Relaxed structures from a DFT study of interstitial Ru in HfO2 (Pca21)

They can include metastable forms and reference structures, such as a clean host or a free molecule. Learned potentials proposed many of the starting structures, and made any amorphous part.

A periodic cell (Hf32O64Ru), relaxed in r2SCAN with forces of up to 0.49 eV/Å left:
97
Lattice="10.4923 0 0 5.2462 -10.0601 0 5.2462 0 -10.1175" pbc="T T T"
Hf 13.302 -6.197 -10.102
Hf 10.664 -3.819 -10.111
Hf 15.904 -3.841 -10.089
Hf 8 -1.144 -10.089
Hf 13.246 -1.142 -10.062
O 11.635 -0.297 -8.958
O 16.391 -7.403 -8.889
O 17.223 -5.032 -8.893
O 19.781 -9.863 -8.794
O 14.433 -9.786 -8.833
O 11.92 -5.199 -8.849
O 14.532 -4.839 -8.842
O 9.321 -4.663 -8.837
O 6.613 -0.168 -8.831
O 8.601 -6.893 -8.374
O 13.747 -7.18 -8.259
O 5.951 -2.84 -8.283
O 8.529 -2.113 -8.282
O 13.806 -2.142 -8.274
O 11.048 -7.901 -8.234
O 11.209 -2.885 -8.245
Hf 10.388 -6.02 -7.652
Hf 12.92 -8.903 -7.561
Hf 7.727 -3.833 -7.579
Hf 12.963 -3.827 -7.551
Hf 10.262 -1.201 -7.561
Ru 16.823 -8.87 -7.514
Hf 15.537 -6.213 -7.535
Hf 5.103 -1.232 -7.539
Hf 8.614 -8.537 -7.331
O 14.29 -9.9 -6.28
O 6.467 -5.232 -6.334
O 11.709 -5.229 -6.297
O 9.106 -4.874 -6.316
O 14.318 -4.854 -6.302
O 6.492 -0.231 -6.304
O 11.676 -0.386 -6.172
O 9.231 -10.007 -6.139
O 9.697 -7.332 -5.924
O 7.121 -7.865 -5.807
O 4.527 -2.258 -5.767
O 9.739 -2.243 -5.766
O 12.387 -7.9 -5.743
O 15.016 -7.201 -5.719
O 7.151 -2.892 -5.739
O 12.431 -2.916 -5.708
Hf 10.74 -8.95 -4.969
Hf 15.899 -8.932 -4.987
Hf 8.009 -6.158 -5.047
Hf 13.291 -6.218 -5.03
Hf 5.408 -3.894 -5.036
Hf 10.675 -3.861 -5.025
Hf 8.045 -1.221 -5.031
Hf 13.282 -1.225 -4.979
O 14.54 -9.921 -3.752
O 6.656 -5.229 -3.779
O 11.896 -5.23 -3.774
O 9.263 -4.852 -3.797
O 14.52 -4.856 -3.772
O 6.669 -0.214 -3.795
O 9.301 -9.888 -3.71
O 11.939 -0.175 -3.719
O 8.576 -7.235 -3.363
O 11.208 -7.879 -3.27
O 13.837 -7.225 -3.255
O 5.962 -7.882 -3.2
O 5.936 -2.878 -3.218
O 11.183 -2.854 -3.239
O 3.326 -2.203 -3.207
O 8.573 -2.188 -3.204
Hf 7.719 -8.866 -2.489
Hf 12.963 -8.907 -2.533
Hf 5.051 -6.214 -2.49
Hf 10.29 -6.213 -2.537
Hf 7.682 -3.852 -2.499
Hf 12.925 -3.871 -2.503
Hf 5.067 -1.198 -2.485
Hf 10.322 -1.192 -2.464
O 11.635 -5.211 -1.263
O 3.784 -4.85 -1.251
O 9.063 -4.828 -1.256
O 6.475 -0.188 -1.316
O 9.053 -9.902 -1.238
O 14.318 -9.857 -1.214
O 6.44 -5.206 -1.248
O 1.199 -0.172 -1.233
O 12.396 -7.879 -0.856
O 9.633 -7.266 -0.896
O 7.115 -7.87 -0.673
O 4.503 -7.197 -0.704
O 1.882 -2.823 -0.738
O 7.162 -2.825 -0.695
O 4.518 -2.161 -0.684
O 9.762 -2.14 -0.661
Hf 10.633 -8.891 -0.073
Hf 5.405 -8.878 -0.01
Hf 13.171 -6.205 -0.031

A periodic cell (Hf32O64Ru, charge -1, atomic moments summing to 0.9 μB), relaxed in r2SCAN with forces of up to 0.41 eV/Å left:
97
Lattice="10.4923 0 0 5.2462 -10.0601 0 5.2462 0 -10.1175" pbc="T T T"
Hf 13.312 -6.212 -10.096
Hf 10.66 -3.824 -10.098
Hf 15.906 -3.837 -10.074
Hf 8.005 -1.141 -10.103
Hf 13.251 -1.137 -10.073
O 16.366 -7.318 -8.971
O 11.636 -0.436 -9.013
O 14.41 -9.799 -8.861
O 17.243 -5.013 -8.878
O 19.759 -9.842 -8.787
O 11.925 -5.214 -8.848
O 14.529 -4.835 -8.84
O 9.324 -4.703 -8.837
O 6.6 -0.187 -8.842
O 8.617 -6.94 -8.366
O 11.108 -7.894 -8.258
O 5.949 -2.84 -8.262
O 13.811 -2.154 -8.281
O 8.537 -2.128 -8.301
O 13.758 -7.176 -8.244
O 11.191 -2.927 -8.218
Hf 12.923 -8.907 -7.579
Ru 16.674 -8.821 -7.645
Hf 10.392 -6.057 -7.644
Hf 7.745 -3.832 -7.567
Hf 12.959 -3.837 -7.561
Hf 5.087 -1.212 -7.552
Hf 10.272 -1.193 -7.577
Hf 15.545 -6.221 -7.515
Hf 8.452 -8.552 -7.282
O 14.282 -9.908 -6.296
O 6.487 -5.252 -6.315
O 11.72 -5.239 -6.292
O 9.123 -4.871 -6.312
O 14.324 -4.845 -6.297
O 6.489 -0.227 -6.32
O 9.223 -10.016 -6.164
O 11.669 -0.34 -6.218
O 9.708 -7.33 -5.934
O 4.532 -2.252 -5.757
O 9.744 -2.239 -5.761
O 12.403 -7.903 -5.746
O 15.028 -7.163 -5.661
O 7.158 -2.895 -5.731
O 12.428 -2.905 -5.718
O 7.256 -7.931 -5.546
Hf 10.73 -8.94 -5.003
Hf 15.928 -8.908 -5.027
Hf 8.028 -6.154 -5.006
Hf 13.29 -6.213 -5.021
Hf 5.412 -3.892 -5.032
Hf 10.679 -3.862 -5.034
Hf 8.051 -1.211 -5.04
Hf 13.27 -1.212 -4.993
O 14.538 -9.908 -3.773
O 6.656 -5.22 -3.76
O 11.905 -5.218 -3.765
O 9.279 -4.837 -3.785
O 14.522 -4.842 -3.763
O 6.659 -0.213 -3.819
O 9.292 -9.869 -3.732
O 11.925 -0.189 -3.729
O 11.206 -7.878 -3.293
O 8.579 -7.187 -3.284
O 5.938 -7.894 -3.158
O 13.822 -7.206 -3.235
O 5.939 -2.871 -3.218
O 11.184 -2.849 -3.241
O 3.319 -2.194 -3.219
O 8.568 -2.176 -3.199
Hf 12.966 -8.911 -2.556
Hf 7.708 -8.855 -2.507
Hf 5.046 -6.215 -2.479
Hf 10.298 -6.216 -2.523
Hf 12.927 -3.863 -2.495
Hf 7.684 -3.846 -2.485
Hf 5.06 -1.188 -2.503
Hf 10.326 -1.177 -2.48
O 6.485 -0.187 -1.351
O 9.054 -9.908 -1.26
O 14.325 -9.853 -1.228
O 6.436 -5.205 -1.239
O 11.635 -5.21 -1.245
O 3.774 -4.856 -1.242
O 9.064 -4.832 -1.247
O 1.2 -0.169 -1.238
O 12.406 -7.888 -0.875
O 9.634 -7.279 -0.898
O 7.121 -7.879 -0.668
O 4.503 -7.187 -0.686
O 1.884 -2.823 -0.736
O 7.166 -2.837 -0.688
O 4.519 -2.174 -0.706
O 9.778 -2.145 -0.672
Hf 10.652 -8.897 -0.075
Hf 5.399 -8.873 0
Hf 13.16 -6.219 -0.009

A periodic cell (Hf64O128Ru, charge -1, atomic moments summing to 0.9 μB), relaxed in r2SCAN:
193
Lattice="0 10.0601 10.1175 0 10.0601 -10.1175 -10.4923 10.0601 0" pbc="T T T"
O -6.448 15.285 -8.856
O -1.189 10.267 -8.794
O -9.086 19.941 -8.848
O -1.863 13.175 -8.379
O -7.177 17.955 -8.302
Hf -0.144 8.819 -7.56
Hf -8.027 16.25 -7.59
Hf -5.427 13.915 -7.524
Hf -2.023 11.568 -7.285
O -3.996 14.885 -6.319
O -6.652 15.307 -6.312
O -9.233 19.904 -6.313
O -1.241 10.102 -6.169
O -0.771 12.798 -5.925
O -0.712 7.795 -5.791
O -8.567 17.256 -5.782
O -5.938 17.963 -5.772
O -8.597 22.304 -5.788
O -5.947 12.968 -5.664
O -3.323 17.256 -5.748
O -3.211 12.186 -5.525
Hf -5.071 16.266 -5.059
Hf -7.677 18.938 -5.064
Hf -2.463 8.835 -5.016
Hf -5.054 11.217 -5.043
Hf -7.695 13.914 -5.036
Hf -2.445 13.973 -4.996
Hf -10.308 16.228 -5.049
Hf -10.235 21.249 -4.987
O -3.836 19.922 -3.861
O -1.209 5.218 -3.795
O -3.823 9.863 -3.76
O -6.46 10.242 -3.79
O -9.076 14.901 -3.782
O -3.83 14.915 -3.78
O -6.449 15.289 -3.788
O -1.197 15.287 -3.788
O -9.039 19.952 -3.775
O -6.438 20.309 -3.81
O -9.075 24.97 -3.796
O -1.193 10.256 -3.737
O -7.162 17.938 -3.268
O -7.178 22.97 -3.345
O -1.915 7.878 -3.227
O -4.553 12.232 -3.181
O -7.184 12.936 -3.201
O -1.891 12.953 -3.208
O -9.79 17.274 -3.25
O -4.54 17.256 -3.245
O -1.919 17.951 -3.244
O -9.774 22.314 -3.241
Hf -0.198 3.85 -2.509
Hf -2.816 6.2 -2.527
Hf -5.416 8.891 -2.517
Hf -0.171 8.888 -2.502
Hf -8.044 11.235 -2.527
Hf -2.796 11.253 -2.53
Hf -5.426 13.922 -2.516
Hf -0.161 13.931 -2.501
Hf -8.043 16.27 -2.528
Hf -2.802 16.289 -2.499
Hf -5.417 18.939 -2.549
Hf -8.004 21.336 -2.496
O -3.999 19.933 -1.374
O -1.467 5.207 -1.268
O -4.045 9.894 -1.262
O -6.665 10.266 -1.265
O -9.301 14.91 -1.263
O -4.047 14.922 -1.259
O -6.674 15.285 -1.265
O -1.411 15.292 -1.264
O -9.291 19.953 -1.264
O -6.667 20.263 -1.303
O -9.276 24.97 -1.259
O -1.428 10.264 -1.246
O -3.328 22.3 -0.906
O -6.111 22.881 -0.939
O -3.346 7.242 -0.754
O -0.733 2.862 -0.718
O -5.955 7.917 -0.702
O -0.718 7.909 -0.712
O -8.588 12.235 -0.705
O -3.327 12.246 -0.706
O -5.956 12.939 -0.698
O -0.703 12.935 -0.705
O -8.58 17.285 -0.741
O -3.326 17.276 -0.694
O -5.956 17.937 -0.737
O -0.709 17.95 -0.706
O -8.609 22.303 -0.705
O -8.579 27.333 -0.715
Hf -5.073 21.289 -0.107
Hf -2.575 3.841 -0.025
Hf -5.069 6.231 0.029
Hf -7.7 8.898 0.005
Hf -2.475 8.913 -0.002
Hf -10.325 11.247 -0.017
Hf -5.077 11.246 -0.003
Hf -7.694 13.923 -0.01
Hf -2.453 13.926 0.005
Hf -10.322 16.298 -0.022
Hf -5.079 16.28 0.023
Hf -7.708 18.971 -0.01
Hf -2.475 18.976 0.033
Hf -10.338 21.3 0.01
Hf -7.676 23.971 0.014
Hf -10.32 26.324 0
O -4.097 19.677 1.092
O -4.604 22.869 1.129
O -3.733 5.063 1.225
O -3.847 9.899 1.246
O -6.57 20.376 1.231
O -1.153 5.371 1.27
O -6.471 10.268 1.256
O -1.23 10.278 1.268
O -9.06 14.93 1.256
O -3.828 14.884 1.261
O -6.464 15.274 1.253
O -1.21 15.29 1.261
O -9.123 19.918 1.261
O -9.081 24.959 1.258
O -4.539 7.265 1.831
O -1.931 7.951 1.816
O -9.851 12.249 1.824
O -4.553 12.236 1.809
O -7.195 12.925 1.806
O -1.921 12.929 1.806
O -9.773 17.285 1.813
O -7.173 17.946 1.771
O -1.924 17.959 1.827
O -9.8 22.286 1.82
O -9.777 27.298 1.807
O -4.573 17.174 1.882
O -7.199 23.01 1.865
Ru -4.307 21.355 2.442
Hf -0.107 4.007 2.466
Hf -2.749 6.257 2.54
Hf -5.427 8.915 2.522
Hf -0.173 8.91 2.521
Hf -8.059 11.239 2.528
Hf -2.795 11.241 2.522
Hf -5.422 13.921 2.519
Hf -0.173 13.918 2.525
Hf -8.027 16.293 2.532
Hf -2.802 16.256 2.539
Hf -5.47 18.92 2.533
Hf -8.054 21.285 2.528
O -1.366 5.212 3.802
O -4.033 9.873 3.76
O -6.661 10.266 3.782
O -1.419 10.256 3.793
O -9.27 14.919 3.802
O -4.041 14.878 3.788
O -1.413 15.249 3.786
O -6.659 15.28 3.775
O -9.306 19.94 3.8
O -6.714 20.263 3.802
O -9.271 24.95 3.787
O -4.057 19.792 3.87
O -0.711 7.88 4.325
O -3.324 12.231 4.318
O -5.963 12.919 4.305
O -0.697 12.912 4.325
O -8.585 17.271 4.335
O -3.31 17.209 4.379
O -5.997 17.897 4.358
O -8.567 22.286 4.374
Hf -2.445 8.889 5.047
Hf -5.076 11.235 5.029
Hf -7.695 13.928 5.034
Hf -2.45 13.91 5.053
Hf -10.309 16.287 5.074
Hf -5.074 16.253 5.053
Hf -7.706 18.943 5.084
Hf -10.318 21.304 5.066
O -1.198 10.23 6.32
O -3.826 14.899 6.319
O -6.462 15.28 6.31
O -9.082 19.934 6.333
O -4.535 12.24 6.791
O -1.896 12.905 6.82
O -9.788 17.27 6.877
O -4.552 17.27 6.857
O -7.17 17.953 6.9
O -9.794 22.291 6.888
Hf -2.788 11.213 7.52
Hf -0.177 8.885 7.611
Hf -5.44 13.898 7.556
Hf -8.034 16.263 7.602
O -4.101 14.909 8.848
O -1.405 10.261 8.87
O -6.67 15.281 8.855
O -9.28 19.935 8.855
